Calculated properties

1. monoclinic BaPd2Sn2 (C2/m): DFT (LDA) calculated band gap 0.00 eV
2. orthorhombic BeHgS2 (Pmc2_1): DFT-PBEsol calculated band gap 1.14 eV
3. trigonal Al2MoVN4 (P3m1): DFT-HSE06 calculated band gap 0.00 eV
4. tetragonal Ba2IrO4 (I4/mmm), -0.5% biaxial strain parallel to (110): DFT-PBEsol calculated band gap 0.00 eV [measured: Ba2IrO4 (I4/mmm): band gap = 0.11 eV (film, 295 K, optical absorption edge)]
5. CdGe2 (R-3m): DFT-r2SCAN calculated band gap 0.00 eV
6. MgZnS2 (P3m1): DFT-r2SCAN calculated band gap 3.06 eV
7. hexagonal LiSnN (P6_3mc): DD-r²SCANH calculated band gap 1.64 eV
8. cubic CaLi (Pm-3m): GW (G0W0@PBEsol) calculated band gap 0.00 eV
9. monoclinic Hg3Zn3Se4Te2 (Cm), at 2 GPa: B1WC calculated band gap 0.77 eV
10. orthorhombic CoB (Pnma), +3% biaxial strain parallel to (010): DFT-r2SCAN calculated band gap 0.00 eV [measured: unstrained CoB (Pnma): band gap = 0 eV (a metal, no gap)]
11. monoclinic AgPbInS3 (Cm): HISS+SOC calculated band gap 2.50 eV
12. monoclinic RbC2O2 (C2/m): DFT-r2SCAN calculated band gap 3.02 eV
13. cubic Ca4H3F5 (P-43m): DFT-PBEsol calculated band gap 4.70 eV
14. tetragonal Ti2ZnPb (P4/mmm): DFT-HSE06 calculated band gap 0.00 eV
15. monoclinic SrCuBiTe3 (P2_1/m): optB88-vdW calculated band gap 0.64 eV
16. orthorhombic ordered In0.75Ga0.25P0.5As0.5 (Amm2), [100]–[010] shear strain: +1.12%: DFT-r2SCAN calculated band gap 0.44 eV